Simulation summary

Within r2SCAN+rVV10, trigonal K2NiBr6 in P-3m1 is found to have a formation energy of -1.03 eV/atom. cubic CeMgF6 in Fm-3m was studied in DFT (r2SCAN), where its formation energy equals -3.89 eV/atom. tetragonal CsLuOF2 in P4/mmm was studied in DFT-PBE, where its formation energy equals -3.19 eV/atom. Within r2SCAN+rVV10, elpasolite cesium sodium yttrium fluoride is found to have a formation energy of -3.66 eV/atom. As measured, CoCO3 (R-3c) has a formation enthalpy of -722.7 kJ/mol (powder, 298 K, tabulated standard enthalpy of formation). calcite-type cobalt(II) carbonate was studied in DFT (r2SCAN), where its formation energy equals -1.38 eV/atom. Within r2SCAN+rVV10, NaO3 in Imm2 is found to have a formation energy of -0.66 eV/atom. Within DFT-PBE, cubic NiBSe in P2_13 is found to have a formation energy of 0.35 eV/atom. tetragonal MgZn2P2 in P4_2/nmc was studied in DFT (r2SCAN), where its formation energy equals -0.44 eV/atom.